Q: What does r2SCAN+D3(BJ) give for GaAlAsSb (Pmm2)?
A: The atomic volume is 25.5 Å³ per atom.

Task: estimate the DFT (r2SCAN) result for HfSnSi2O8 (P2) (+1% biaxial strain in the (010) plane) (remark: doubtful).
Answer: mh* (harmonic average over directions) 2.514 m_0

Q: What does DFT (PBE) give for NiCo₂Al₂ (P3m1) (remark: doubtful)?
A: The formation energy per atom is -0.23 eV/atom.

Q: What does DFT (r2SCAN) give for a sheet of CuCl2?
A: The density of states within about 0.2 eV of the Fermi energy is 1.093 states/eV per atom and the maximum local spin moment is 0.000 μ_B.

Task: estimate the r2SCAN+rVV10 result for Sn₂Ge₂SSe₃ (Pm) (+1.5% shear deformation between [001] and [100]).
Answer: mh* (harmonic average over directions) 0.426 m_0, strain energy 0.364 meV/atom and shear stress component 0.310 GPa

Task: estimate the DFT (LDA) result for InAl₃O₆ (R32) (ordering with R3 symmetry, 38% of pairs unlike) (remark: doubtful: it includes the strain energy of another functional's geometry).
Answer: E − E(R3 order, 50% unlike pairs) 10.79 meV/atom

Task: estimate the DFT (LDA) result for HfNbTi₂O₈ (Cmm2) (pressurized to 10 GPa).
Answer: net magnetic moment μ 0.00 μ_B/atom

Q: What does MACE-MPA-0 (machine-learned potential) give for SnGe₂SiO₈ (Imm2)?
A: The Voigt–Reuss–Hill shear modulus is 121.5 GPa and the isotropic Young's modulus in the Voigt–Reuss–Hill (VRH) scheme is 305.9 GPa.

Task: estimate the DFT (r2SCAN) result for SiGe (P6₃/mmc) (remark: doubtful).
Answer: density of states within about 0.2 eV of the Fermi energy 0.319 states/eV per atom

Task: estimate the PET-OMat-S (machine-learned potential) result for MnFe₂Pd₃ (P2/m).
Answer: atomic volume 14.2 Å³ per atom

Q: What does TPSS give for Ta₂NbSi₆ (C222) (remark: doubtful: it includes the strain energy of another functional's geometry)?
A: The formation energy per atom is -0.57 eV/atom.

Q: What does HSE06@PBE give for galena (lead monosulfide)?
A: The theoretical minimum direct energy gap is 0.812 eV.
Experimentally, it has a smallest direct gap of 0.41 eV (rocksalt, 300 K).

Task: estimate the DFT (r2SCAN) result for B2 rubidium bromide (ε_[110] = +2.25%, uniaxial) (remark: without LO-TO splitting).
Answer: ω_max(Γ) 85 cm⁻¹
Experimentally, RbBr (Fm-3m) has a highest zone-centre phonon of 88 cm⁻¹ (film, far-infrared transmission).

Q: What does DFT (PBE) give for ZrRuSi (P6̄2m) ((0001)-plane biaxial strain: -2%)?
A: The strain perpendicular to the (0001) plane is 2.161 %.

Q: What does PET-OMat-S (machine-learned potential) give for mercury(II) sulfide (HgS) (P6₃mc) (initially P63mc, polymorph 2)?
A: The Voigt–Reuss–Hill shear modulus is 16.61 GPa, the isotropic Young's modulus in the Voigt–Reuss–Hill (VRH) scheme is 44.64 GPa, the stiffness matrix element C11 is 71.30 GPa, the stiffness matrix element C12 is 40.32 GPa, the stiffness matrix element C13 is 30.99 GPa and the stiffness matrix element C33 is 82.54 GPa.

Task: estimate the DFT (PBEsol) result for Sn₃SiC₄ (P4̄3m).
Answer: stiffness matrix element C44 134.6 GPa, polycrystalline Poisson's ratio ν (Hill average) 0.229, HV (empirical estimate) 15.39 GPa, longitudinal acoustic velocity (polycrystalline average) 6.803 km/s, polycrystalline shear wave velocity 4.035 km/s and Debye temperature ΘD from the average sound velocity 547.7 K